EuTiO3 (Pm-3m): theory against experiment

Bulk modulus. Calculations give 201 GPa with r2SCANh, 193 GPa with LAK, 196 GPa with HSE, 196 GPa with r²SCAN, 190 GPa with vdW-DF-cx, 185 GPa with PBE+D3, 211 GPa with DFT-LDA, 197 GPa with PBE0, 179 GPa with rVV10, 198 GPa with r2SCAN+D4, 194 GPa with GGA-PBEsol, 190 GPa with AM05, 177 GPa with GGA-PBE and 181 GPa with revPBE+D3. Experiment gives 180.9 GPa (cubic perovskite, powder, 300 K, high-pressure x-ray diffraction).

C11. Calculations give 361 GPa with PBE0, 373 GPa with r2SCANh, 385 GPa with r2SCAN0, 312 GPa with BEEF-vdW, 359 GPa with HSE, 351 GPa with rev-vdW-DF2, 390 GPa with HSEsol, 344 GPa with revPBE+D3, 333 GPa with B3LYP, 303 GPa with revPBE, 377 GPa with r2SCAN+D3, 367 GPa with GGA-PBEsol, 365 GPa with r²SCAN and 326 GPa with GGA-PBE. In the lab it is 307.2 GPa (cubic perovskite, single crystal, 288 K, resonant ultrasound spectroscopy).

C12. Calculations give 107 GPa with GGA-PBEsol, 111 GPa with r²SCAN, 106 GPa with optB86b-vdW, 105 GPa with rev-vdW-DF2, 114 GPa with HSE, 97 GPa with revPBE, 115 GPa with DFT-LDA, 115 GPa with PBE0, 102 GPa with GGA-PBE, 112 GPa with B3LYP, 103 GPa with rVV10, 112 GPa with r2SCAN+D4, 114 GPa with LAK and 113 GPa with r2SCAN+rVV10. In the lab it is 107.1 GPa (at 288 K, by resonant ultrasound spectroscopy, on a single crystal).

C44. Calculations give 108 GPa with r2SCAN+D3, 94.5 GPa with GGA-PBEsol, 90.3 GPa with RPBE, 108 GPa with r2SCAN+rVV10, 125 GPa with HSE06+D3, 107 GPa with r²SCAN, 114 GPa with B3LYP, 91.2 GPa with BLYP, 94.9 GPa with PBE+D3, 92.5 GPa with GGA-PBE, 120 GPa with HSE, 94.1 GPa with AM05, 121 GPa with PBE0 and 97.4 GPa with DFT-LDA. Experiment gives 116.3 GPa (cubic perovskite, single crystal, 288 K, resonant ultrasound spectroscopy).

Young's modulus. Calculations give 301 GPa with HSE, 290 GPa with DFT-LDA, 324 GPa with r2SCAN0, 303 GPa with PBE0, 303 GPa with r2SCANh, 294 GPa with r2SCAN+D3, 267 GPa with rev-vdW-DF2, 281 GPa with B3LYP, 254 GPa with rVV10, 287 GPa with r²SCAN, 252 GPa with GGA-PBE, 265 GPa with optB88-vdW, 265 GPa with revPBE+D3 and 272 GPa with GGA-PBEsol. Experiment gives 280 GPa (from the resonant ultrasound elastic moduli of Li et al.).

Volume. Calculations give 11.75 Å³/atom with r2SCAN+D3, 12.44 Å³/atom with RPBE, 11.83 Å³/atom with vdW-DF3-opt2, 12.2 Å³/atom with CHGNet 0.3.0 (machine-learned potential), 12.1 Å³/atom with GGA-PBE, 11.5 Å³/atom with HSE06+D3, 11.85 Å³/atom with PBE+D3, 11.76 Å³/atom with r2SCAN+rVV10, 11.86 Å³/atom with r²SCAN, 11.82 Å³/atom with HSE, 11.81 Å³/atom with PBE0, 11.67 Å³/atom with GGA-PBEsol, 11.32 Å³/atom with DFT-LDA and 12.19 Å³/atom with SevenNet-0 (machine-learned potential). In the lab it is 11.91 Å³/atom (diffraction).

Lattice constant a. Calculations give 3.963 Å with RPBE, 3.879 Å with GGA-PBEsol, 3.966 Å with BLYP, 3.899 Å with r²SCAN, 3.913 Å with optB88-vdW, 3.881 Å with AM05, 3.839 Å with DFT-LDA, 3.895 Å with HSE, 3.896 Å with vdW-DF3-opt2, 3.86 Å with HSE06+D3, 3.928 Å with GGA-PBE, 3.93 Å with LAK, 3.899 Å with optB86b-vdW and 3.895 Å with PBE0. Measurements give 3.897 Å (perovskite type).

Density. Calculations give 7 g/cm³ with r2SCAN+rVV10, 6.792 g/cm³ with GGA-PBE, 6.94 g/cm³ with r²SCAN and 7.052 g/cm³ with GGA-PBEsol. Measurements give 6.952 g/cm³ (perovskite type, X-ray cell volume).

Electronic dielectric constant. Calculations give 7.18 with HSE06+D3 and 7.49 with HSEsol. Measurements give 5.88 (perovskite, ceramic, 300 K, infrared reflectivity above phonon frequencies).